First-principles data

α-cristobalite silica (P4₁2₁2, #92), biaxial ε_∥ = -0.5%, (001) plane / HSE06 / atomic volume 15 A^3/atom; vs expt.: unstrained SiO2 (P41212): volume = 14.40 Å³/atom (338 K, diffraction)
NbWTiO9 (P3m1), on the lattice of NbWIrO9 / optB86b-vdW / magnetic moment per atom 0.0 μB per atom
NbVAl (Imma, #74) / r2SCAN+rVV10 (remark: doubtful: it includes the strain energy of another functional's geometry) / E_f -0.2 eV atom⁻¹
divanadium nitride (Pnnm, #58) / HSE06 / E_f -1.1 eV atom⁻¹; vs expt.: V2N (P-31m): formation enthalpy = -264.5 kJ/mol, or -0.9138 eV/atom (298 K)
Ta₂NbGa₂ (P4/mbm, #127), in the unit cell of Ta₂NbSi₂ / r2SCAN / wavenumber of the lowest-lying optical phonon at the Brillouin zone centre (negative if imaginary) 91.55 1/cm
NbAl (P6₃/mmc, #194) / r2SCAN / c13 76.67 GPa / c33 309.1 GPa / c44 94.25 GPa / Poisson's ratio (Hill) 0.297 / polycrystalline longitudinal elastic wave velocity v_l 6.466 km s⁻¹ / polycrystalline transverse sound velocity 3.476 km s⁻¹
CaAl₂As₂ (R3̄m, #166) / vdW-DF3-opt2 (remark: doubtful: the gap is so narrow that the bands may be inverted) / direction-averaged hole mass m_h (harmonic mean) 0.157 mₑ
Ba2TiPtO6 (Fm-3m) / r2SCAN-L / atomic volume 13 A^3/atom
LaZrBiO6 (P312) / PBEsol / bulk modulus 122 GPa
HfZrMo₂Si₂ (Cm, #8) / HSE06 / atomic volume 16 A^3/atom
Li3ScAs2 (P-3m1), on the lattice of Li3YAs2 / r2SCAN / theoretical band-gap energy 0.2 eV
L12 titanium trialuminide, uniaxially strained by +0.5% along [110] / vdW-DF3-opt1 / atomic volume 15 A^3/atom
InGaY2N4 (R3m), +3.6% uniaxial strain along [11-20], other dimensions held / r2SCAN / theoretical direct gap E_g,dir 0.951 eV
Ga₂Al₂P₃Sb (R3m, #160), applied [0001]–[11̄00] shear of +4.5% / RS-DDH / theoretical direct gap E_g,dir 0.744 eV
Pd3Cu2Ge (Cmmm), -3% uniaxial strain along [010] / r2SCAN+SOC / atomic volume 14 A^3/atom
CuHg₂BSe₂S₂ (Pmn2₁, #31) / SevenNet-l3i5 (machine-learned potential) / E_f -0.2 eV atom⁻¹